- Ni$_2$P$_2$U (I4/mmm), uniaxial strain ∥ [110]: +2.25%, transverse dimensions constant: r2SCAN density of states N(E) averaged over approximately E$_F$ ± 0.2 eV 0.673 states/eV per atom, spin polarization around the Fermi energy 38.69 %, largest local spin magnetic moment μ$_{spin}$ 2.214 μ_B
- BFe$_2$ (I4/mcm), +2.4% biaxial strain in (001), no Poisson relaxation: PBEsol density of states N(E) averaged over approximately E$_F$ ± 0.2 eV 0.809 states/eV per atom, spin polarization around the Fermi energy -15.62 %, largest local spin magnetic moment μ$_{spin}$ 1.853 μ_B, magnetocrystalline anisotropy per atom (positive favours an easy axis over an easy plane) -0.012 meV/atom, K$_{MCA}$ (> 0 for an easy axis) -0.217 MJ/m³, orbital moment of the most magnetic element 0.045 μ_B [observed: unstrained BFe2 (tetragonal CuAl2-type, I4/mcm): ordered moment = 1.9 μB (for Fe); unstrained BFe2 (tetragonal, I4/mcm): magnetic anisotropy constant = -0.43 MJ/m³ (293 K)]
- CaO$_6$Pb$_2$Ru (R$\bar{3}$): PBEsol density of states N(E) averaged over approximately E$_F$ ± 0.2 eV 0.377 states/eV per atom, spin polarization around the Fermi energy 23.15 %, largest local spin magnetic moment μ$_{spin}$ 0.833 μ_B
- TiAlBr6 (R-3): GAM density of states N(E) averaged over approximately E$_F$ ± 0.2 eV 0.628 states/eV per atom, spin polarization around the Fermi energy 100 %, largest local spin magnetic moment μ$_{spin}$ 0.990 μ_B